* ZrTaSi in Pnma, orthorhombic: r2SCAN ΔHf -0.78 eV per atom
* Ni2MnIn in Fm-3m, cubic: r2SCAN ΔHf -0.21 eV per atom; vs lab value: formation enthalpy -98 kJ/mol (give or take 0.021, by direct reaction calorimetry)
* TiNbVW in F-43m, cubic: r2SCAN ΔHf 0.01 eV per atom
* Sc2Mg5Zr in I4/mmm, tetragonal: r2SCAN ΔHf 0.01 eV per atom